Computed values

| Compound | Symmetry | Case | observed | Method | Result |
|---|---|---|---|---|---|
| rhombohedral GaAlO3 | R3 | biaxial ε∥ = +2.25%, (0001) plane | - | PBE | strain normal to the (0001) plane -1.050 % |
| Zr2Fe3Ge | P63/mmc | spins ferromagnetic | - | PBE | magnetic moment 0.67 μB per atom |
| hexagonal SiO2 | P6_222 | biaxial ε∥ = +1.6%, (10-10) plane | SiO2 (amorphous): electron mass = 0.5 m_e (film, tunnelling effective mass, thermally grown thin oxide, Fowler-Nordheim tunnelling) | GLLB-SC | electron effective mass 0.56 electron masses |
| trigonal ordered GaP0.5As0.5 | P3m1 | under +1.5% shear between [11-20] and [1-100] | - | PET-OMat-S+D3(BJ) (machine-learned potential) | lowest optical phonon at the zone centre (negative if imaginary) 56.08 cm⁻¹ |
| cubic InN | F-43m | - | InN (P63mc): volume = 15.39 Å³/atom (diffraction) | PBE | volume 16.0 Å³ per atom |
| hexagonal ordered Ta0.5Nb0.5N | P-6m2 | - | - | PET-OMat-S (machine-learned potential) | lowest optical phonon at the zone centre (negative if imaginary) 103.4 cm⁻¹ |
| orthorhombic FeCoB2 | Pmc2_1 | - | - | SevenNet-l3i5 (machine-learned potential) | volume 7.9 Å³ per atom |
| L11 NiCu | R-3m | - | - | PBEsol | mean Fermi velocity 3.512 10⁵ m/s |
| Ruddlesden-Popper Sr2SnO4 | I4/mmm | - | - | r2SCAN+rVV10 | hole mass (harmonic mean over directions) 1.374 m_e |
| orthorhombic SnSi2O6 | C222 | - | - | PBEsol | volume 16.3 Å³ per atom |
| B1 InP | - | - | InP (zincblende, F-43m): Debye temperature = 321 K (0 K) | PBE+D4 | elastic Debye temperature 321.9 K |
| tetragonal BaCaVO4 | I4mm | biaxial ε∥ = -1.5%, (100) plane | - | PET-OMat-S (machine-learned potential) | volume 14.2 Å³ per atom |